Calculated properties

Experimentally, unstrained Bi (R-3m) has a volume of 35.07 Å³/atom (78 K, diffraction). Within DFT-r2SCAN, rhombohedral Bi ((10-10) plane strained biaxially by -1%) is found to have a mean atomic volume of 36.2 Å³ per atom.

Within DFT-r2SCAN, La2Ir3CdSi4 (P-4m2) (at 1.5 GPa) is found to have a length of lattice vector a of 4.267 angstrom, a cell length c of 10.09 angstrom, a mass density of 9.759 g/cm^3, a mean nearest-neighbour distance of 2.602 angstrom and a mean distance d_avg of the 4 nearest atoms from the Cd site of 2.591 angstrom.

Within r2SCAN+rVV10, MnFe2Ge3 (Cmmm) is found to have a heat of formation of -0.07 eV atom⁻¹.

orthorhombic CdMgSi2As4 (Fmm2) was studied in PET-MAD-S 1.6 (machine-learned potential), where its total energy with respect to the I-4-ordered phase equals 76.47 meV/atom.

monoclinic Ni3PdTi2HfP4 (Pm) (P = 2 GPa) was studied in PET-MAD-S 1.6 (machine-learned potential), where its mean atomic volume equals 14.0 Å³ per atom.

Within DFT-PBEsol, triclinic Si24H56BiI9N4 (P-1) (remark: doubtful) is found to have a mean atomic volume of 18.7 Å³ per atom.

tetragonal RhNb2Ta3 (P4/mmm) was studied in SevenNet-l3i5 (machine-learned potential) (remark: without LO-TO splitting), where its highest-frequency Γ mode without LO–TO splitting equals 196 cm⁻¹.

rhombohedral HgSrS2O8 (R-3) was studied in DFT-PBEsol, where its m_e* equals 0.80 m_e.

Within DFT-PBEsol, Fe3B2 (P4/mbm) is found to have a lowest Γ-point phonon frequency excluding acoustic modes (imaginary reported as negative) of 151.0 cm⁻¹.

La2SnBr2 (R-3m) (+2% biaxial strain in the (0001) plane, other dimensions held) was studied in PET-OMat-S+D3(BJ) (machine-learned potential), where its ΔE vs. the undeformed cell equals 5.557 meV/atom and its mean in-plane normal stress in the tension-positive convention equals 1.245 GPa.

Within LAK, trigonal WV2N3 (P3) ((0001) plane strained biaxially by +1%) is found to have a calculated E_gap of 0.00 eV.

monoclinic Hg3Cd2S2Te3 (Cm) was studied in DFT-PBEsol, where its heat of formation equals -0.27 eV atom⁻¹.

Within DFT-PBEsol, NaLiHgTe2 (I-4m2) is found to have a mass density of 5.723 g/cm^3, a mean nearest-neighbour distance of 3.003 angstrom, a length of lattice vector a of 4.393 angstrom, a cell length c of 14.61 angstrom and a mean distance d_avg of the 8 nearest atoms from the Na site of 3.607 angstrom.

monoclinic Al3GaN2As2 (Cm) ((010) plane strained biaxially by -0.5%) was studied in PET-MAD-S 1.6 (machine-learned potential), where its mean atomic volume equals 15.7 Å³ per atom.

orthorhombic ZrAg2Rb2Se4 (C222) (P = 2 GPa) was studied in DFT-HSE06, where its calculated E_g^dir equals 2.897 eV and its median optical transition energy equals 6.238 eV.

rhombohedral AuAg3S2 (R32) was studied in MACE-MPA-0 (machine-learned potential), where its lowest Γ-point phonon frequency excluding acoustic modes (imaginary reported as negative) equals 34.73 cm⁻¹.

Mo5Ni6Al (Immm) was studied in BLYP (remark: doubtful: it includes the strain energy of another functional's geometry), where its heat of formation equals -0.02 eV atom⁻¹.

Within MVS, tetragonal W2Ca3N6 (I4/mmm) (+2% equibiaxial strain in (001), other strain components zero) is found to have an average DOS within approximately ±0.4 eV of the Fermi level of 0.073 states/eV per atom.

trigonal Sn2TiSc3N2 (P3m1) was studied in SevenNet-l3i5 (machine-learned potential), where its elastic tensor component C44 equals 56.26 GPa, its Hill-averaged Poisson ratio equals 0.304, its aggregate compressional wave velocity V_P equals 5.745 km s⁻¹, its v_t (polycrystal) equals 3.051 km s⁻¹ and its Debye temperature (elastic) equals 397.9 K.

orthorhombic NiCoAs (Pnma) was studied in DFT-PBEsol, where its average DOS within approximately ±0.4 eV of the Fermi level equals 0.619 states/eV per atom and its relative energy vs. the P-62m polymorph equals -57.05 meV/atom.

Within MACE-MPA-0 (machine-learned potential), orthorhombic TaVS4 (P21212) is found to have a mean atomic volume of 18.9 Å³ per atom.

tetragonal CrAgLiO4 (I-4) (under uniaxial strain of +1.2% in the [001] direction) was studied in DFT-PBEsol, where its calculated E_g^dir equals 1.682 eV.

Within optB88-vdW, Ti5Mo3C2N2 (C2) (+2.25% shear strain between [100] and [010]) is found to have an average DOS within approximately ±0.4 eV of the Fermi level of 0.632 states/eV per atom.

Within LAK, orthorhombic Ni3GeSi2 (Pmm2) is found to have an average DOS within approximately ±0.4 eV of the Fermi level of 0.277 states/eV per atom.

tetragonal B4N2AsSb (P-4m2) was studied in DFT-r2SCAN, where its mass density equals 5.305 g/cm^3, its mean nearest-neighbour distance equals 1.825 angstrom, its length of lattice vector a equals 3.070 angstrom, its cell length c equals 8.901 angstrom and its mean distance d_avg of the 2 nearest atoms from the B site equals 1.742 angstrom.

Within r2SCAN+rVV10, cubic Sn2HfSrO6 (F-43m) is found to have a calculated E_g^dir of 3.273 eV.

Within DFT-PBEsol, cubic ZnAg4Hf (F-43m) is found to have an average DOS within approximately ±0.2 eV of the Fermi level of 0.283 states/eV per atom.

trigonal WHfS2Te2 (P3m1) was studied in SCAN (remark: doubtful: it includes the strain energy of another functional's geometry), where its heat of formation equals -0.67 eV atom⁻¹.

orthorhombic Au5Mn (Amm2) was studied in PET-OMat-S (machine-learned potential) (remark: not the ground state; without LO-TO splitting), where its highest-frequency Γ mode without LO–TO splitting equals 171 cm⁻¹.

rhombohedral AlLaO3 ([1-100]–[11-20] shear strain: +2.4%) was studied in PBEsol+D3(BJ), where its m_e* equals 0.63 m_e.

orthorhombic MnKFrF5 (Pmmm) ([001]–[100] shear strain: +3.6%) was studied in DFT-PBEsol, where its maximum site-projected spin moment equals 3.279 μ_B, its ΔE vs. the undeformed cell equals 1.089 meV/atom and its shear component of the stress tensor equals 0.495 GPa.

Within r2SCAN+rVV10, Sn2ZrSSe5 (P3m1) is found to have a m_e* of 0.44 m_e.